DFT results

RPBE gives pyrophanite (MnTiO3) a heat of formation of -2.29 eV atom⁻¹. In the lab, it shows a formation enthalpy of -1358.6 kJ/mol (pyrophanite, 298.15 K). GGA-PBE predicts that Ta5Ge3 in I4/mcm, tetragonal has a heat of formation of -0.36 eV atom⁻¹. GGA-PBE gives L12 ScAl3 a heat of formation of -0.46 eV atom⁻¹. Measurements on it find a formation enthalpy of -174 kJ/mol (L12 ordered cubic, 300 K). r2SCAN+D3 gives α-NaVO3 in C2/c a heat of formation of -2.50 eV atom⁻¹. Experiment gives it a formation enthalpy of -2.378 eV/atom (monoclinic, 298 K). optB86b-vdW predicts that KZn4(BO3)3 in P2/c, monoclinic has a heat of formation of -2.05 eV atom⁻¹. PBE+D3 gives ferroelectric LiTaO3 in R3c, rhombohedral a heat of formation of -2.76 eV atom⁻¹. As measured, it has a formation enthalpy of -1419.2 kJ/mol (hexagonal, 298 K). r²SCAN predicts that hübnerite (MnWO4) has a heat of formation of -2.30 eV atom⁻¹. In the lab, it shows a formation enthalpy of -1305 kJ/mol, or -2.254 eV/atom (monoclinic, 298 K). LDA gives distorted rutile MoO2 a heat of formation of -2.32 eV atom⁻¹. In experiments on it, the formation enthalpy is -588.9 kJ/mol (298 K).